When the half-Heusler MgPdSb(110) surface is calculated with DFT (r2SCAN), the surface energy is 0.96 J/m².
When powellite (calcium molybdate) is calculated with an independent-particle absorption spectrum (r2SCAN, shifted to HSE06's gap), the calculated height of the onset of absorption above the band gap is 0.27 eV, the birefringence at 589 nm is 0.063 and the refractive index at 589 nm is 2.07. In the lab, it shows a size of the birefringence of 0.011 (powellite, at 589 nm) and a refractive index of 1.97.
We ran r2SCAN, from the Fermi surface on OsSi in Pm-3m and found that its mean plasma frequency is 6.18 eV.
When the As4BaTh3(01-15) surface in R-3m is calculated with r2SCAN+rVV10, the work function is 2.70 eV.
We ran hybrid DFT (HSE06) on CsTm2Cu3Se5 in Cmcm (remark: 4f levels left out) and found that its calculated least direct gap is 2.26 eV.
When ordered Mg0.8Cd0.2Te in I-4 is calculated with r2SCAN with independent particles and G0W0's gap, where absorption reaches 1 per μm, the photon energy at which absorption reaches 1 per μm is 3.65 eV.
When scandium oxyorthosilicate in P2_1/c is calculated with Boltzmann equation in r2SCAN, the share of the lattice thermal conductivity that is tunnelling between modes at 300 K by the Boltzmann equation in r2SCAN is 14.61 %, the ratio of the best direction's lattice thermal conductivity to the worst's at 300 K by the Boltzmann equation in r2SCAN is 1.73, the lattice thermal conductivity in its worst direction at 300 K by the Boltzmann equation in r2SCAN is 4.21 W/(m K), the mean width of the phonons, as a share of their frequency, at 300 K by the Boltzmann equation in r2SCAN is 2.25 % and the mean lattice thermal conductivity in r2SCAN at 300 K is 5.51 W/(m K). In experiments on Sc2SiO5 (monoclinic C2/c), the thermal conductivity is 7.5 W/(m K) (single crystal, 303 K, undoped).
We ran r2SCAN+D4 on the (010) surface of YSe5 in Cmcm and found that its surface energy is 0.15 J/m².
When beta-iron(II) molybdate is calculated with r2SCAN+U, the lowest optical vibration is -42 cm⁻¹.
We ran DFT (r2SCAN) on the CuGe4Hf2(170) surface in Cmcm and found that its surface energy is 1.44 J/m².
We ran DFT (r2SCAN) on CdZnGe2P4 in I-4 and found that its lattice thermal conductivity in its best direction at 300 K by the Boltzmann equation in r2SCAN is 19.45 W/(m K) and its rise in the lattice thermal conductivity in r2SCAN at 300 K with one isotope of each element is 6.33 %.
When orthorhombic strontium bismuth tantalate in Cmc2_1 is calculated with hybrid DFT (HSE06), the volume is 14.0 Å³ per atom. Measurements on it find a volume of 13.63 Å³/atom (diffraction).
We ran DFT (PBEsol) on the BaO3Zn2(010) surface in Cmc2_1 and found that its ionization potential is 4.72 eV.
We ran r2SCAN+rVV10 on CdGa4Sb4S in Cm and found that its formation energy is -0.29 eV per atom.
When cadmium ferrite (CdFe2O4) is calculated with PBE0, the formation energy is -1.56 eV per atom. When it is measured, the formation enthalpy is -1069.8 kJ/mol.
We ran DFT (r2SCAN) on the Au3RbSn4(112) surface in P4/mmm and found that its work function is 3.47 eV.
We ran DFT (r2SCAN) on Zn3InAlO6 in R3m and found that its lattice thermal conductivity along a at 300 K by the Boltzmann equation in r2SCAN is 30.88 W/(m K), its lattice thermal conductivity along b at 300 K by the Boltzmann equation in r2SCAN is 30.88 W/(m K), its lattice thermal conductivity along c at 300 K by the Boltzmann equation in r2SCAN is 15.18 W/(m K), its free path beyond which half of the heat is carried at 300 K by the Boltzmann equation in r2SCAN is 131.3 nm, its mean lattice thermal conductivity with one isotope of each element at 300 K by the Boltzmann equation in r2SCAN is 26.85 W/(m K) and its share of the heat-carrying phonons' scattering that is by four-phonon collisions at 300 K by the Boltzmann equation in r2SCAN is 6.3 %.
When CsO3Sb in Fd-3m is calculated with r2SCAN+rVV10, the bulk modulus is 130 GPa.
When BaMn4Cl12 in Im-3 is calculated with r2SCAN+U+rVV10, the largest atomic moment is 4.22 μB, the magnetisation is 0.51 T, the size of the spin polarisation at Fermi level is 100 % and the lead of parallel spins over the best other order is 47 meV per magnetic atom.
We ran hybrid DFT (HSE06) on sodium orthotitanate in P-1 and found that its net magnetic moment is 0.00 μB per atom.
We ran r2SCAN+rVV10 on CeNPSn in R-3m and found that its formation energy is -1.06 eV per atom.
When the (10-11) surface of Hf2ZnN in P63/mmc is calculated with r2SCAN+rVV10, the surface energy is 2.00 J/m².
We ran r2SCAN+rVV10 on Ge2O7Sn2 in P-1 and found that its bulk modulus is 86 GPa.
We ran DFT (r2SCAN) on BaCaMg in I4mm and found that its shear modulus is 10 GPa and its Young's modulus is 25 GPa.